TiRuAl₂ (F4̄3m) / r²SCAN / volume: 14.3 Å³ per atom
CrPa(PO₄)₂ (C2/m) / r2SCAN+U / volume: 12.4 Å³ per atom
YbGe2VO7 (P1) / r2SCAN+U / volume: 12.4 Å³ per atom
CsMn₄S₈ (R3̄m) / r2SCAN+rVV10 / volume: 25.9 Å³ per atom
CoNiSi (Pnma) / r²SCAN / volume: 10.6 Å³ per atom
NbTe₅ (Cmcm) / r2SCAN+rVV10 / volume: 32.2 Å³ per atom
TiNbSe (P4/nmm) / r2SCAN+rVV10 / volume: 18.6 Å³ per atom
CrMnP₂ (P2₁/m) / r²SCAN / volume: 14.4 Å³ per atom
Ca₂Pd₄Al₃ (Cmce) / r²SCAN / volume: 18.0 Å³ per atom
CsIrS₂ (R3̄m) / r²SCAN / volume: 22.4 Å³ per atom
V3Ge (P4/mmm) / r²SCAN / volume: 13.4 Å³ per atom; vs measured: V3Ge (Pm-3n): volume 13.65 Å³/atom (diffraction)
ordered Y₂Mg₀.₅Zn₂.₅ (P4/mmm) / r²SCAN / volume: 21.6 Å³ per atom